DFT results

InGa₃Al₂As₆ (space group P3m1, No. 156)
functional: r²SCAN
atomic volume: 23.7 Å^3/atom

AgCuCl₂ (space group P4/mmm, No. 123)
functional: PET-OMat-S (machine-learned potential)
atomic volume: 19.6 Å^3/atom

ordered In₀.₈Ga₀.₂Bi (space group R3m, No. 160), (0001) biaxial strain, ε = +2.25%
functional: PET-MAD-S 1.6 (machine-learned potential)
atomic volume: 38.4 Å^3/atom

ordered MoSe₁.₅Te₀.₅ (space group P3m1, No. 156), P3m1-type order, 6% pairs of dissimilar atoms
functional: PBE+D3(BJ)
atomic volume: 20.7 Å^3/atom

ordered PdGe₀.₂₅Si₀.₇₅ (space group Pm, No. 6)
functional: SevenNet-l3i5 (machine-learned potential)
atomic volume: 15.5 Å^3/atom

AlTaO₄ (space group P4̄m2, No. 115), P = 4.5 GPa
functional: PET-OMat-S (machine-learned potential)
atomic volume: 9.9 Å^3/atom
experiment: AlTaO4 (C2/m) at ambient pressure: volume = 11.73 Å³/atom (diffraction)

CoNiGe₂ (space group Pmc2₁, No. 26)
functional: LDA
atomic volume: 12.5 Å^3/atom

YLuTa₂O₈ (space group C2, No. 5)
functional: r²SCAN
atomic volume: 12.1 Å^3/atom

monoclinic NaOH, under uniaxial strain of +3% in the [010] direction
functional: PBEsol
atomic volume: 10.7 Å^3/atom
experiment: unstrained NaOH (P21/m): volume = 10.98 Å³/atom (diffraction)

BaPbSn₂O₆ (space group Pmm2, No. 25)
functional: TPSS
atomic volume: 14.1 Å^3/atom

Sn₂GeSe₆ (space group C2/m, No. 12), (001) biaxial strain, ε = -1.2%
functional: PBE+D3(BJ)
atomic volume: 24.2 Å^3/atom

PbCuOS (space group Pmmm, No. 47)
functional: PBEsol
atomic volume: 17.5 Å^3/atom

CsSnI2Br perovskite (space group P4/mmm)
functional: r²SCAN
atomic volume: 45.7 Å^3/atom

B2NAs (space group P-6m2)
functional: rVV10
atomic volume: 13.9 Å^3/atom

AgAu₂ (space group Cmcm, No. 63), (001) biaxial strain, ε = -1%
functional: PBE
atomic volume: 17.8 Å^3/atom

WCrO₆ (space group P4/mmm, No. 123), P = 12 GPa
functional: PET-OMat-S (machine-learned potential)
atomic volume: 12.9 Å^3/atom

GeSi7 (space group R3m), +2% biaxial strain in the (0001) plane
functional: Tersoff (force field)
atomic volume: 20.9 Å^3/atom

TaTiSi₂ (space group Cmmm, No. 65)
functional: LAK
atomic volume: 15.5 Å^3/atom

stannite Cu₂CdSnSe₄, (001) biaxial strain, ε = -1.6%
functional: PBEsol
atomic volume: 23.7 Å^3/atom
experiment: unstrained Cu2CdSnSe4 (I-42m): volume = 24.26 Å³/atom (diffraction)

RuTe₂ (space group Pa3̄, No. 205), (001) biaxial strain, ε = +3%
functional: r²SCAN
atomic volume: 23.4 Å^3/atom
experiment: unstrained RuTe2 (Pa-3): volume = 21.75 Å³/atom (diffraction)

TaMn₂Al (space group Fm3̄m, No. 225)
functional: PBEsol
atomic volume: 13.0 Å^3/atom

ThCr2Si2-type BaPd₂As₂
functional: PBE
atomic volume: 21.9 Å^3/atom

zinc-blende CdS, (001) biaxial strain, ε = -1%
functional: PET-OMat-S (machine-learned potential)
atomic volume: 26.0 Å^3/atom
experiment: unstrained CdS (F-43m): volume = 24.81 Å³/atom (diffraction)

Ba2TiSnO6 (space group P4/mmm), +0.8% biaxial strain in the (100) plane
functional: PET-OMat-S (machine-learned potential)
atomic volume: 14.1 Å^3/atom

In₄AlP₃As₂ (space group R3m, No. 160), (0001) biaxial strain, ε = -0.8%
functional: GFN1-xTB (tight binding)
atomic volume: 25.3 Å^3/atom

PbSnBi₂ (space group R3m, No. 160), P = 4 GPa
functional: LDA
atomic volume: 28.9 Å^3/atom

Mg₂CdV₂O₈ (space group P2₁/c, No. 14)
functional: PBE+U
atomic volume: 15.2 Å^3/atom

HfMoS4 (space group Cm)
functional: r2SCAN+D3(BJ)
atomic volume: 19.5 Å^3/atom

SiO₂ (space group Imma, No. 74)
functional: non-SCC DFTB (tight binding)
atomic volume: 17.9 Å^3/atom
experiment: SiO2 (P3221): volume = 12.56 Å³/atom (diffraction)

defect chalcopyrite HgIn₂Se₄, (001) biaxial strain, ε = -0.75%
functional: PET-MAD-S 1.6 (machine-learned potential)
atomic volume: 29.2 Å^3/atom
experiment: unstrained HgIn2Se4 (I-4): volume = 28.00 Å³/atom (diffraction)

SnTi₂O₆ (space group C2, No. 5)
functional: rigid-ion Morse (force field)
remark: doubtful
atomic volume: 20.7 Å^3/atom

Rb₂Cs₂Se₃S₃ (space group Cm, No. 8)
functional: PW91
atomic volume: 35.7 Å^3/atom